Calculations on Ca2Cu2PAs in P-6m2, #187 (-1.6% uniaxial strain along [1-100]) with DFT-PBEsol yield a lowest zone-centre optic mode frequency (negative when imaginary) of 90.13 cm⁻¹.

Calculations on GaAs in P42/mnm (+2.4% biaxial strain in the (001) plane) with DFT-HSE06 yield a theoretical minimum direct band gap of 1.003 eV, an energy difference ΔE with respect to the unstrained lattice of 11.25 meV atom⁻¹ and an average in-plane stress (tensile positive) of 3.026 GPa. Experimentally, unstrained GaAs (zincblende, F-43m) has a band gap of 1.42 eV (297 K, earlier measurement quoted from literature).

With PET-OMat-S (machine-learned potential), we obtain for V2Co in Fmmm (remark: doubtful: it relaxed to a cell whose proportions differ from the given one's by over 8%; without LO-TO splitting) a highest-frequency Γ mode without LO–TO splitting of 260 cm⁻¹.

Calculations on Ga2NSb in Pmc21 (+2.4% uniaxial strain along [100]) with DFT-r2SCAN yield a near-Fermi-level density of states (DOS, window half-width ≈ 0.2 eV) of 0.147 states/eV per atom, an energy difference ΔE with respect to the unstrained lattice of 3.203 meV atom⁻¹ and a uniaxial stress σ (positive in tension) of 2.337 GPa.

With Stillinger-Weber (force field), we obtain for ordered Zn0.5Hg0.5S in Pmn21, #31 (-1.5% biaxial strain in the (001) plane) a lowest zone-centre optic mode frequency (negative when imaginary) of 23.43 cm⁻¹.

With rVV10, we obtain for W2VSe4Te2 in P3m1 a ΔHf of -0.34 eV/atom.

Calculations on Y2Sc2Se3S in Pm, #6 with DFT-PBEsol (remark: without LO-TO splitting) yield a highest-frequency Γ mode without LO–TO splitting of 335 cm⁻¹.

Calculations on PdPt5Fe2 in I4/mmm, #139 with DFT-HSE06 (remark: not the ground state) yield a total magnetic moment per atom of 1.31 μB per atom.

With PBEsol+SOC, we obtain for Fe3Co4Ge in P4/mmm, #123 (at 2 GPa) a total magnetic moment per atom of 1.80 μB per atom.

With DFT (LDA), we obtain for InGaAl2Sb4 in Cm, #8 a ΔHf of -0.13 eV/atom.

With BLYP, we obtain for K2PdClBr3 in Amm2, #38 a theoretical VBM–CBM gap of 1.06 eV.

With PET-OMat-S (machine-learned potential), we obtain for ScTiCo2 in I4/mmm, #139 a volume per atom of 14.2 A^3/atom.

With MS-B86bl, we obtain for LaAg4 in I4/mmm, #139 a volume per atom of 21.8 A^3/atom.

With DFT-r2SCAN, we obtain for NbRhPb in F-43m, #216 (remark: without LO-TO splitting) a highest-frequency Γ mode without LO–TO splitting of 206 cm⁻¹.

Calculations on Au2ZnAsS4 in I-42m, #121 with DFT-HSE06 yield a ΔHf of -0.07 eV/atom.

Calculations on LiAsF6 in Fm-3m, #225 with DD-PBE0 yield a theoretical VBM–CBM gap of 12.98 eV.

Calculations on SiTeI in C2/m, #12 with evGW0@r2SCAN yield a theoretical VBM–CBM gap of 2.39 eV.

Calculations on Ba2MgAl2As4 in C2/m, #12 with DFT-r2SCAN (remark: without LO-TO splitting) yield a highest-frequency Γ mode without LO–TO splitting of 388 cm⁻¹.

With DFT-PBEsol, we obtain for Y2AlN3 in Immm (+0.8% biaxial strain in the (010) plane) (remark: without LO-TO splitting) a highest-frequency Γ mode without LO–TO splitting of 569 cm⁻¹.

With MACE-MPA-0 (machine-learned potential), we obtain for LaCoNiAs2 in I-4m2, #119 a volume per atom of 17.3 A^3/atom.

Calculations on InB4P3As2 in I-4m2 with DFT-r2SCAN yield a near-Fermi-level density of states (DOS, window half-width ≈ 0.2 eV) of 0.239 states/eV per atom.

Calculations on Y2O2Te in I4/mmm with DFT-PBEsol (remark: without LO-TO splitting) yield a highest-frequency Γ mode without LO–TO splitting of 518 cm⁻¹.

With DFT-r2SCAN, we obtain for BaSiTe3 in C2/m, #12 (remark: doubtful: two programs disagree under PBEsol) a conduction-band effective mass of 0.70 m_0.

With DFT-HSE06, we obtain for FeCu2Ga4 in I4/mmm, #139 (on the lattice of FeCu2Al4) (remark: doubtful: the cells may be in different spin or electronic states, so their differences needn't come from the stated change) a lowest zone-centre optic mode frequency (negative when imaginary) of 61.33 cm⁻¹.